DFT results

GGA-PBE gives the neutral chlorine vacancy (V$_\text{Cl}$) (next to 3 Y) in a sheet of YZrCl$_2$ (36-site supercell) (remark: doubtful) a DOS within ~0.4 eV of E$_F$ of 0.629 states/eV per atom.

r²SCAN gives Bi substituting for Sb in AuSb2 in Pa-3 (12.5% Bi) a DOS within ~0.4 eV of E$_F$ of 0.402 states/eV per atom.

PET-OMAD-S (machine-learned potential) gives TiNbGe$_4$ in F222, #22 an average volume per atom of 15.7 Å3/atom.

PBE+D3(BJ) predicts that Ga$_3$Al$_2$PAs$_4$ in R3m, #160 (remark: doubtful: it includes the strain energy of another functional's geometry) has a ΔE$_f$ of -0.38 eV/atom.

rev-vdW-DF2 predicts that a neutral Si vacancy (next to 1 Ge and 3 Si) in SiGe in Cm (36-atom cell, Ge-rich) (remark: doubtful: it includes the strain energy of another functional's geometry) has a defect formation enthalpy ΔH$_f$ of 2.47 eV.

r²SCAN predicts that substitutional scandium on the tantalum site (Sc$_\text{Ta}$) (site 1 of 3) in TiTa$_3$C$_3$ in R3m, #160 (1/12 substitution) has a DOS within ~0.4 eV of E$_F$ of 0.333 states/eV per atom.

MACE-MPA-0 (machine-learned potential) gives KLaTi$_2$O$_6$ in I-42m, #121 (remark: without LO-TO splitting) a highest optical phonon frequency at Γ of 784 1/cm.

GGA-PBEsol predicts that a two-dimensional (2D) nanosheet of Td-WTe$_2$ (layer count 3) has a calculated energy band gap of 0.00 eV. Experiment gives WTe2 (1T' monolayer, Pmn21) a band gap of 0.06 eV (monolayer, film, doped, ARPES).

PET-OMAD-S (machine-learned potential) predicts that the PtSb$_2$ (10-10) surface in P-3m1, #164 (d$_{slab}$ = 13.8 Å) has a specific surface energy of 0.83 J/m^2.

GGA-PBEsol predicts that Y substituting for Th in ThWB4 in Cmmm (1 in 4) has a substitution energy of -0.18 eV.

vdW-DF-cx predicts that the Ti (111) surface in Fm-3m, #225 (d$_{slab}$ = 4.7 Å) has a DOS within ~0.2 eV of E$_F$ of 2.104 states/eV per atom.

SevenNet-l3i5 (machine-learned potential) predicts that substitutional mercury on the aluminum site (Hg$_\text{Al}$) in AlGa$_3$As$_4$ in Pm-3m, #221 (1/4 substitution) has a substitution energy of 1.10 eV.